First-principles data

| crystal | space group | case | theory | remark | result | measured |
|---|---|---|---|---|---|---|
| trigonal Al2Mg2Te4Se | P-3m1, No. 164 | - | vdW-DF | - | softest optical mode frequency at q = 0 (negative if unstable) 35.12 1/cm | - |
| orthorhombic Cd3MgTe2S2 | Fmm2, No. 42 | - | PET-MAD-S 1.6 (machine-learned potential) | - | incompressibility 46 GPa | - |
| monoclinic Sn7Ge | Cm, No. 8 | at 2 GPa | r2SCAN | - | volume per atom 32.3 Å3/atom | - |
| monoclinic HgCdSr4As4 | Cm, No. 8 | +1% biaxial strain in the (001) plane | LDA | - | computed Eg 0.34 eV | - |
| hexagonal VW2TaP4 | P-6m2, No. 187 | - | PBEsol | - | electronic density of states near the Fermi level (within about 0.2 eV) 0.462 states/eV per atom; arithmetic mean of the Voigt and Reuss shear moduli 144.6 GPa; Young's modulus E in the Hill approximation 358.1 GPa; elastic stiffness coefficient c11 345.2 GPa; elastic stiffness coefficient c12 120.0 GPa; elastic stiffness coefficient c13 175.7 GPa | - |
| tetragonal PtNiMo2Ti8 | I4/mmm, No. 139 | +1.5% biaxial strain in the (100) plane | HSE06 | - | computed Eg 0.00 eV | - |
| orthorhombic Ga3InPSb3 | Pmm2, No. 25 | - | HSE06 | without LO-TO splitting | highest-frequency Γ mode without LO–TO splitting 316 1/cm | - |
| tetragonal Ba2OTe | P4/nmm, No. 129 | - | PET-OMAD-S (machine-learned potential) | - | elastic stiffness coefficient c44 11.08 GPa; isotropic Poisson ratio (VRH) 0.308; longitudinal sound velocity vl (polycrystalline) 3.295 km s⁻¹; aggregate shear-wave velocity VS 1.734 km s⁻¹; θD from elastic constants 183.3 K | Debye temperature 158 K (calorimetric, T^3 term of heat capacity) |